Computed values

AuCsBr₂Cl in No. 8 / HSE06@PBE (remark: doubtful: the step to a band edge, which was taken from another method's bands, may not hold here) / calculated energy band gap 0.66 eV
Ni₃IrFe₂B₆ in No. 38 / DFT (PBEsol) / calculated energy band gap 0.00 eV
SnZn₂GeO₆ in No. 146, biaxial ε_∥ = +1%, (0001) plane / DFT (LDA) / calculated energy band gap 0.93 eV
PbAs₂O₆ in No. 162, at 2.5 GPa / hybrid DFT (HSE06) / calculated energy band gap 3.68 eV
MgGeAs2 in Pna21 / vdW-DF-cx / calculated energy band gap 0.61 eV
Mo₂SSe₃ in No. 164 / HSE06@PBE / calculated energy band gap 0.88 eV
Ge₂VSbTe₅ in No. 156 / optB88-vdW / calculated energy band gap 0.00 eV
ZrGe2SiO8 in C2, +3% biaxial strain in the (001) plane / HSE06@PBE / calculated energy band gap 6.28 eV
Hf₂CSi in No. 166, biaxial ε_∥ = -1%, (0001) plane / DFT (PBE) / calculated energy band gap 0.00 eV
SnHfSr₂O₆ in No. 123, at 2 GPa / HSE06@PBE / calculated energy band gap 4.65 eV
Mo₂WS₆, sheet, under an in-plane biaxial strain of +1.6% / rev-vdW-DF2 / calculated energy band gap 1.39 eV
silica (SiO₂) in No. 141 / LAK / calculated energy band gap 7.38 eV [measured: SiO2 (phase not stated): band gap = 9.0 eV (indirect)]
BiPbO₂Cl in No. 63, -3% biaxial strain in (100), no Poisson relaxation / HSE06@PBE / calculated energy band gap 2.81 eV [measured: BiPbO2Cl (Cmcm): optical gap = 2.45 eV (at an unstated temperature, by diffuse reflectance, on a powder)]
ZrHf₃Se₈ in No. 10, biaxial ε_∥ = +1.5%, (100) plane / DFT (LDA) / calculated energy band gap 0.17 eV
SnHfSi₂O₈ in No. 71 / DFT (PBE) / calculated energy band gap 2.59 eV
skippenite (Bi₂Se₂Te) in No. 166, under uniaxial strain of +1.6% in the [112̄0] direction, other dimensions fixed / PBE+D3(BJ) / calculated energy band gap 0.49 eV [measured: unstrained Bi2Se2Te (alloy, R-3m): band gap = 0.25 eV (ARPES at 10-80 K)]